{"compound": "NaInSi2O6", "space_group": "C2/c", "system": "(001) surface, 10.3 Å film", "method": "HSE06", "surface energy σ [J/m2]": 1.24}
{"compound": "ScBi3S6", "space_group": "P2_1/m", "method": "PBEsol", "lowest zone-centre optic mode frequency (negative when imaginary) [1/cm]": 17.46}
{"compound": "SrAuAs", "space_group": "I41md", "system": "(110) surface, 7.7 Å film", "method": "r²SCAN", "surface energy σ [J/m2]": 0.62}
{"compound": "BaMg2AuAg", "space_group": "I4mm", "system": "Y_Ba, 1 in 5", "method": "rev-vdW-DF2", "remark": "doubtful: it includes the strain energy of another functional's geometry", "ΔE_sub [eV]": 0.46}
{"compound": "BaSrAl4O8", "space_group": "Imm2", "system": "neutral H interstitial, 28-atom cell, from the pure elements", "method": "r²SCAN", "remark": "doubtful: this method may have relaxed the cell to another structure than the given one", "defect formation enthalpy ΔHf [eV]": 2.48}
{"compound": "Ag2CrGaF8", "space_group": "Cmmm", "system": "(010) surface, 3.8 Å film", "method": "r2SCAN+rVV10", "calculated band gap [eV]": 2.39}
{"compound": "U2N2Te", "space_group": "I4/mmm", "method": "MACE-MPA-0 (machine-learned potential)", "ΔEf [eV atom⁻¹]": -1.38}
{"compound": "MgLaCuGa", "space_group": "F-43m", "system": "Pb substituting for Mg, 1 in 8", "method": "r2SCAN+rVV10+SOC", "DOS near EF (about ±0.4 eV) [states/eV per atom]": 0.409}
{"compound": "CrIr2", "space_group": "P-62m", "system": "(10-10) surface, 18.5 Å film", "method": "BLYP", "DOS near EF (about ±0.2 eV) [states/eV per atom]": 1.028, "spin polarization P close to the Fermi level [%]": 6.95, "largest atomic spin magnetic moment [Bohr magnetons]": 2.381}
{"compound": "Pt3NiCuAl3", "space_group": "R3", "system": "Pt_Al (q = 0), 32-atom cell", "method": "r²SCAN", "largest displacement magnitude among host-lattice atoms [Å]": 0.271}
{"compound": "Zr2TaSnSe8", "system": "Ta_Zr (q = 0) (site 1 of 2) in a sheet, 36-atom cell, from the pure elements", "method": "MS-B86bl", "remark": "doubtful: it includes the strain energy of another functional's geometry", "defect formation enthalpy ΔHf [eV]": 1.90}
{"compound": "ordered Bi2SSe0.5Te1.5", "space_group": "Imm2", "method": "PBEsol", "DOS near EF (about ±0.4 eV) [states/eV per atom]": 0.466}
{"compound": "WFeCo2", "space_group": "P4/mmm", "system": "Ni_Fe, 1 in 8", "method": "r²SCAN", "remark": "doubtful: the cells may be in different spin or electronic states, so their differences needn't come from the stated change", "ΔE_sub [eV]": -0.47}
{"compound": "MgAl2B6", "space_group": "P6/mmm", "method": "PBEsol", "average volume per atom [Å3/atom]": 8.7}
{"compound": "U2Ni12P7", "space_group": "P-6", "method": "HSE06", "DOS near EF (about ±0.4 eV) [states/eV per atom]": 0.397, "spin polarization P close to the Fermi level [%]": -0.79, "largest atomic spin magnetic moment [Bohr magnetons]": 2.003}
{"compound": "KGeTe3", "space_group": "P-1", "system": "Sr_K, 1 in 6", "method": "HSE06", "remark": "doubtful: it includes the strain energy of another functional's geometry", "ΔE_sub [eV]": -0.70}
{"compound": "gamma-InSe", "space_group": "R3m", "system": "Al_Se (site 2 of 2), 1 in 14", "method": "LDA", "remark": "doubtful: it includes the strain energy of another functional's geometry", "ΔE_sub [eV]": 2.83}
{"compound": "ZrNbV4", "space_group": "F-43m", "system": "Hf substituting for Zr, 1 in 4", "method": "HSE06", "DOS near EF (about ±0.4 eV) [states/eV per atom]": 1.224}
{"compound": "BaAuIn2Si", "space_group": "I4mm", "system": "(100) surface, 9.2 Å film", "method": "r²SCAN", "electron work function [eV]": 3.62}
{"compound": "SrAg2Zn", "space_group": "R-3m", "system": "V_Zn (q = 0), 32-atom cell, from the pure elements", "method": "HSE06", "remark": "doubtful: it includes the strain energy of another functional's geometry", "defect formation enthalpy ΔHf [eV]": 1.03}
{"compound": "PbTe2", "space_group": "Pa-3", "system": "(001) surface, 7.6 Å film", "method": "r2SCAN+rVV10", "surface energy σ [J/m2]": 0.23}
{"compound": "MgAgCu2", "space_group": "I-4m2", "method": "MACE-MPA-0 (machine-learned potential)", "remark": "without LO-TO splitting", "highest Γ-point phonon frequency [1/cm]": 259}
{"compound": "Ag6SiSO8", "space_group": "I4_1/amd", "method": "r²SCAN", "a-axis length [Å]": 6.933, "lattice constant c [Å]": 18.06, "measured": "a = 7.06, c = 17.66 Å (diffraction)"}
{"compound": "Ta4N5", "space_group": "I4/m", "system": "Sb_Ta, 1 in 16", "method": "r²SCAN", "a-axis length [Å]": 6.914, "lattice constant c [Å]": 4.275, "mean distance between the dopant and its 6 nearest neighbours [Å]": 2.179, "change in average atomic volume [%]": 1.680}
{"compound": "La6AgGa", "space_group": "I4/mmm", "method": "LDA", "remark": "doubtful: it includes the strain energy of another functional's geometry", "ΔEf [eV atom⁻¹]": -0.18}
{"compound": "La2PtPd5", "space_group": "Pbam", "system": "Zn_Pt, 1 in 4", "method": "PBEsol", "a-axis length [Å]": 5.853, "unit cell dimension b [Å]": 11.71, "lattice constant c [Å]": 4.189, "mean distance between the dopant and its 12 nearest neighbours [Å]": 2.930, "change in average atomic volume [%]": 0.102}
{"compound": "Al4Si", "space_group": "I4/m", "system": "(101) slab, 13.5 Å film", "method": "PET-MAD-S 1.6 (machine-learned potential)", "surface energy σ [J/m2]": 1.00}
{"compound": "Ta5Mo2", "space_group": "C2/m", "method": "r2SCAN+SOC", "remark": "doubtful: it includes the strain energy of another functional's geometry", "ΔEf [eV atom⁻¹]": -0.14}
{"compound": "Ba2Bi2S5", "space_group": "C2/m", "system": "(110) surface, 9.7 Å film", "method": "r2SCAN+SOC", "electron affinity χ [eV]": 2.61}
{"compound": "Ru3Rh", "space_group": "P63/mmc", "system": "Mn substituting for Ru, 1 in 18", "method": "r2SCAN+rVV10", "ΔE_sub [eV]": -0.39}
{"compound": "PrCo2Si2", "space_group": "I4/mmm", "method": "r²SCAN", "calculated band gap [eV]": 0.00}
{"compound": "Ti5CuSb2", "space_group": "I4/mcm", "system": "Hf_Ti (6-fold site), 5% Hf", "method": "HSE06", "DOS near EF (about ±0.4 eV) [states/eV per atom]": 0.696}